DFT results

We ran DD-RSH-CAM with spin-orbit coupling on Ba2YInTe5 (Cmc21) (structure relaxed with r2SCAN+rVV10) and found that its calculated band-gap energy is 1.41 eV. Experimentally, it has a band gap of 1.36 eV (powder, diffuse reflectance).
When Ba2B6O9(OH)4 (P21) is calculated with r²SCAN+D3, the calculated band-gap energy is 6.15 eV.
When Na2In2GeS6 (Cc) is calculated with HSEsol, the calculated band-gap energy is 3.41 eV. In the lab, it shows a band gap of 3.17 eV (powder, 298 K, UV-vis diffuse reflectance).
When Ba5In4Te4S7 (Imm2) is calculated with B3LYP, the calculated band-gap energy is 2.30 eV. In the lab, it shows a band gap of 2.13 eV (optical absorption edge).
We ran DD-r²SCANH with spin-orbit coupling on black orthorhombic CsPbI3 (structure relaxed with r2SCAN+rVV10) and found that its calculated band-gap energy is 1.77 eV.
We ran B3LYP on double perovskite Ba2GdNbO6 (I4/m) and found that its calculated band-gap energy is 4.88 eV.
We ran DFT-PBEsol on Pb5Ge3O11 (P3) and found that its calculated band-gap energy is 2.43 eV. When Pb5Ge3O11 (P3) is measured, the band gap is 3.2 eV (single crystal, approximate).
When cristobalite-type BPO4 (I-4) (on the r2SCAN structure) is calculated with r²SCAN0, the calculated band-gap energy is 10.69 eV.